First-principles data

1. AuAl intermetallic (Pnma): PET-OMat-S (machine-learned potential) (remark: without LO-TO splitting) top zone-centre optical mode 326 cm-1
2. Ag2InBSe4 (I-4): HSE theoretical band-gap energy 1.55 eV
3. InGaAlVAs4 (Pm), +2.4% uniaxial strain along [100]: PBEsol+SOC maximum site-projected spin moment 1.881 μB, maximum magnitude of the site-projected orbital moment 0.038 μB
4. BaNiRhP2 (I-4m2): r2SCAN+rVV10 density of states within about 0.2 eV of the Fermi energy 0.779 states/eV per atom
5. Ga<sub>2</sub>AlInAs<sub>3</sub>Sb (Cm): evGW0@r2SCAN theoretical band-gap energy 1.08 eV
6. MoSbBi (I4/mmm): DFT-LDA density of states within about 0.2 eV of the Fermi energy 0.556 states/eV per atom
7. zinc mercury telluride (ZnHgTe<sub>2</sub>) (P3m1): PET-OMAD-S (machine-learned potential) average volume per atom 31.2 Å3/atom
8. BaPt<sub>2</sub>B<sub>2</sub>C (I4/mmm): r²SCAN average volume per atom 14.2 Å3/atom
9. GaAl4N5 (Immm): GGA-PBEsol K<sub>0</sub> 258 GPa
10. Sr6SnGeO2 (Fm-3m): DFT-LDA K<sub>0</sub> 55 GPa
11. In<sub>2</sub>TeN (P4/mmm): r²SCAN density of states within about 0.4 eV of the Fermi energy 0.268 states/eV per atom
12. potassium sodium nitride (KNa<sub>2</sub>N<sub>9</sub>) (C2/m): PET-OMat-S (machine-learned potential) aggregate shear-wave velocity V<sub>S</sub> 2.215 km s⁻¹, Debye temperature from elastic constants 287.7 K
13. β-BeO, [100] axis strained uniaxially by +3%: r2SCAN+D3(BJ) lowest ω<sub>opt</sub>(Γ) (< 0 if imaginary) 195.5 cm-1, relative permittivity ε<sub>r</sub> (electronic contribution, averaged over directions) 2.891, directionally averaged long-wavelength refractive index 1.700; vs lab value: unstrained BeO (bromellite (wurtzite type), P63mc): refractive index 1.719 (at 589 nm); unstrained BeO (wurtzite, P63mc): electronic permittivity 3
14. H<sub>2</sub>P<sub>2</sub>ZrO<sub>6</sub> (P-3m1): HSE06+D3 (remark: doubtful: two programs disagree under rVV10) unit-cell edge length c 5.517 Å; vs lab value: a = 5.418, c = 5.579 Å (diffraction)
15. indium gallium aluminum phosphide (In<sub>3</sub>Ga<sub>3</sub>Al<sub>2</sub>P<sub>8</sub>) (R3m): r²SCAN lowest ω<sub>opt</sub>(Γ) (< 0 if imaginary) 33.94 cm-1, orientation-averaged phonon thermal conductivity at 300 K 27.10 W m⁻¹ K⁻¹, 300 K lattice thermal conductivity (LTC) transverse to the c axis 32.41 W m⁻¹ K⁻¹, c-axis component of the lattice thermal conductivity tensor at 300 K 16.48 W m⁻¹ K⁻¹, mean κ<sub>lat</sub> of the monoisotopic crystal at T = 300 K 27.53 W m⁻¹ K⁻¹
16. WMoSiGe<sub>3</sub> (Amm2): SCAN formation energy -0.12 eV/atom
17. AgMg<sub>2</sub>Ga intermetallic (R3m): GGA-PBEsol formation energy -0.12 eV/atom
18. TaVCrRu (P4mm): HSE (remark: without LO-TO splitting) top zone-centre optical mode 366 cm-1
19. Sr<sub>2</sub>MgAlIn<sub>2</sub> intermetallic (Cm): MACE-MPA-0 (machine-learned potential) formation energy -0.34 eV/atom
20. TiRu5Si4 (P4/mmm): HSE average volume per atom 12.6 Å3/atom
21. CsRb<sub>3</sub>N<sub>6</sub>I<sub>2</sub> (P4): HSE theoretical band-gap energy 5.10 eV
22. cesium potassium sodium selenide (CsKNa<sub>2</sub>Se<sub>2</sub>) (P4mm): MS0 directionally averaged hole effective mass (harmonic mean) 1.368 mₑ
23. PtZn2Si (P63/mmc), on the lattice of PtZn2Al: BEEF-vdW theoretical band-gap energy 0.00 eV
24. TaIr<sub>5</sub> intermetallic (C2/m): MACE-MPA-0 (machine-learned potential) K<sub>0</sub> 372 GPa